DFT results

We ran r2SCAN on K$_2$Ba$_2$W$_3$O$_{12}$ in C2 and found that its shear modulus G is 12.1 GPa and its Young's modulus E is 31 GPa. We ran r2SCAN on La$_2$Ti$_2$SiO$_9$ in C2/m and found that its volume is 12 Å3/atom. As measured, La2Ti2SiO9 (C2/m) has a volume of 12.42 Å³/atom (diffraction).